HSE12s predicts that intermetallic TiNi₄ (I4/m) has a mean density of states in a window of roughly ±0.2 eV centred on EF of 0.789 states/eV per atom.
SevenNet-0 (machine-learned potential) gives La₂OSe₂ (110) (Cmc2₁) (8.0 Å thick film) a specific surface energy of 0.72 J/m2.
HSE06 gives MgZrSc5Sn (Amm2) an average volume per atom of 23.4 A^3/atom.
r2SCAN predicts that Sr2TeSe5 (Cmm2) has a lowest photon energy hν with α ≥ 10 μm⁻¹ of 2.060 eV, a R at 589 nm of 34.90 %, a real refractive index (589 nm) of 3.821, an imaginary refractive index (589 nm) of 0.486, a real refractive index (193 nm) of 1.805 and an imaginary refractive index (193 nm) of 1.807.
LDA predicts that Mg incorporated on the Ti sublattice (6-fold site) in intermetallic Ti₂Co (Fd3̄m) (site fraction 1/16) has a mean density of states in a window of roughly ±0.4 eV centred on EF of 1.298 states/eV per atom.
HSE06 gives wurtz-stannite AgCd₂GaSe₄ (Pmn2₁) a calculated maximum gap around the Fermi energy of 1.513 eV and a calculated gap between the highest occupied and lowest unoccupied levels of 1.513 eV. In experiments on it, the band gap is 1.7 eV (293 K, optical absorption edge).
SCAN+rVV10 predicts that Pb₂HgO₂Cl₂ (110) (C2/m) (7.3 Å thick film) has an E_vac − E_VBM of 7.02 eV.
LDA predicts that Ca incorporated on the Sc sublattice (site 2 of 4) in strontium scandium oxide (Sr₃Sc₄O₉) (R3) (site fraction 1/8) (remark: doubtful: it includes the strain energy of another functional's geometry) has an energy of substitution of 4.06 eV.
MACE-MPA-0 (machine-learned potential) gives a neutral Ag-on-Au antisite (8-fold site) in intermetallic Sr₃Au₉Ag₂ (C2/m) (28-atom simulation cell, with respect to the elemental phases) an energy of formation of 0.22 eV.
PBEsol gives Ga incorporated on the Pt sublattice (site 1 of 3) in intermetallic Pt₅Ni₄Cu (P4/mmm) (20% Ga-doped) a lattice constant a of 2.712 Å, a lattice parameter c of 17.25 Å, an average distance from the dopant site to its 12 nearest neighbors of 2.536 Å and a lattice volume change on a per-atom basis of -1.883 %.
HSE06 predicts that a neutral La-on-Ba antisite in Ba3MgLa3Se8 (R-3m) (30-atom cell, from the pure elements) (remark: doubtful: it includes the strain energy of another functional's geometry) has an energy of formation of 0.38 eV.
PBEsol+DMFT gives Nb2CrFeRu2 (C2/m) a largest lasting magnetic moment of any d shell in the paramagnetic regime of 0.745 μB, an instantaneous d-shell moment (maximum over sites) of 2.018 μB and a quasiparticle mass renormalization of 1.449.
LDA predicts that Sn₄Hg₂S₃Te₃ (Pm) (remark: doubtful: it includes the strain energy of another functional's geometry) has an E_form of -0.28 eV/atom.
PET-OMat-S (machine-learned potential) gives the (10-10) surface of UPdSn (P63/mmc) (17.0 Å film) a specific surface energy of 1.03 J/m2.
HSE06 gives a neutral missing La atom in intermetallic LaAg₃In₂ (P6₃/mmc) (36-atom simulation cell, with respect to the elemental phases) (remark: doubtful: it includes the strain energy of another functional's geometry) an energy of formation of 3.11 eV.
r2SCAN gives Ru incorporated on the Y sublattice in yttrium bismuth oxide (Y₂BiO₂) (I4/mmm) (site fraction 1/10) (remark: doubtful: differences from other cells or methods may come from unequal k-meshes, smearings or other settings) a max. atomic spin moment ms of 1.556 μB.